Computed values

DFT (PBEsol) run on TiCr2AlC2 in P63/mmc, +3.38% shear strain between [11-20] and [0001] finished: net magnetization = 0.25 μB per atom
DFT (PBEsol) run on GdCo2Ge2 in I4/mmm (remark: not the ground state) finished: V/N = 15.4 Å³ per atom
HSE06+D3(BJ) run on silicon monoarsenide in R3m finished: V/N = 21.4 Å³ per atom
PBEsol+DMFT run on Fe2CoMn3 in P2/m, -0.5% (010) biaxial strain finished: largest persistent d-electron local moment in the paramagnet = 0.800 μ_B, maximum equal-time d-shell moment = 2.191 μ_B, ratio of the quasiparticle effective mass to the band mass = 1.827
DFT (r2SCAN) run on NaTlZn2P2 in P-3m1 finished: elastic stiffness c13 = 16.63 GPa, elastic stiffness c33 = 50.41 GPa, elastic stiffness c44 = 18.16 GPa, Poisson's ratio (Hill) = 0.241, isotropic aggregate VP = 4.044 km s⁻¹, transverse wave speed cT in a polycrystalline solid = 2.363 km s⁻¹
DFT (PBEsol) run on Rb2KCu3Sb2 in R-3m finished: formation energy from the elements = -0.14 eV/atom
DFT (PBEsol) run on wolframite-type iron orthovanadate finished: V/N = 9.7 Å³ per atom; vs experimental value: FeVO4 (Cmcm): volume 11.86 Å³/atom (diffraction)
DFT (PBEsol) run on Cs3H2F in Immm finished: 193 nm extinction coefficient = 0.660
hybrid DFT (HSE06) run on NiTi in P-3, uniaxial strain ε = -0.5% along [0001] (remark: doubtful: the cell may not be fully relaxed) finished: electronic DOS in a window of about ±0.4 eV centered on the Fermi energy = 0.693 states/eV per atom, strain energy = 0.155 meV atom⁻¹, applied uniaxial stress (σ > 0 for tension) = -0.492 GPa
HSEsol run on Mg2GdLi in I4/mmm, in the Mg2GdAg lattice finished: electronic DOS in a window of about ±0.4 eV centered on the Fermi energy = 0.510 states/eV per atom, largest atomic spin magnetic moment = 7.492 μ_B
MACE-MPA-0 (machine-learned potential) run on Al5N4P in I-4m2 finished: Hill shear modulus = 80.86 GPa, Young's modulus E in the Hill approximation = 208.2 GPa, elastic stiffness c11 = 275.2 GPa, elastic stiffness c12 = 77.05 GPa, elastic stiffness c13 = 133.8 GPa, elastic stiffness c33 = 231.0 GPa
MACE-MPA-0 (machine-learned potential) run on NiMoF6 in R-3 (remark: without LO-TO splitting) finished: maximum zone-center phonon frequency (no LO-TO splitting) = 584 cm^-1
MACE-MPA-0 (machine-learned potential) run on Ag2SnS2Te in Cmc21, +0.5% uniaxial strain along [100] finished: strain energy = 0.069 meV atom⁻¹, applied uniaxial stress (σ > 0 for tension) = 0.169 GPa
DFT (PBEsol) run on Ge2HfSiO8 in Pmmm finished: formation energy from the elements = -2.32 eV/atom
DFT (r2SCAN) run on LiLuPtGe in F-43m (remark: without LO-TO splitting) finished: maximum zone-center phonon frequency (no LO-TO splitting) = 336 cm^-1
PET-OMat-S (machine-learned potential) run on Ge5MoRh4 in P4/mmm finished: elastic stiffness c11 = 181.5 GPa, elastic stiffness c12 = 188.4 GPa, elastic stiffness c13 = 121.9 GPa, elastic stiffness c33 = 275.7 GPa, elastic stiffness c44 = 16.00 GPa
DFT (PBEsol) run on trisodium hexafluorochromate in P-31c finished: net magnetization = 0.30 μB per atom
Stillinger-Weber (force field) run on Hg2Zn2S3Te in Cm finished: lowest zone-centre optic mode frequency (negative when imaginary) = 57.30 cm^-1
DFT (r2SCAN) run on Pd2Co3Pt2Ni in I-4m2, -0.75% biaxial strain in the (100) plane finished: V/N = 13.2 Å³ per atom
HSE06+D3 run on C8O4Te2 in Pnnm finished: theoretical Eg = 1.65 eV
mBEEF run on divanadium trisulfide in R-3c (remark: doubtful: the average over energy may be far from the value at the Fermi level itself, and can even change the other way) finished: electronic DOS in a window of about ±0.2 eV centered on the Fermi energy = 0.641 states/eV per atom
rVV10 run on Ta2Re2STe7 in P3m1 finished: electronic DOS in a window of about ±0.4 eV centered on the Fermi energy = 0.760 states/eV per atom, spin polarisation near the Fermi level = 5.13 %, largest atomic spin magnetic moment = 0.327 μ_B
PET-OMat-S (machine-learned potential) run on iridium monosilicide in P21/c finished: V/N = 14.1 Å³ per atom; vs experimental value: IrSi (Pnma): volume 13.99 Å³/atom (diffraction)
PBEsol+SOC run on CsNiO2 in Cmcm, spins ferromagnetic finished: largest atomic spin magnetic moment = 0.603 μ_B, maximum absolute m_orb over all atomic sites = 0.064 μ_B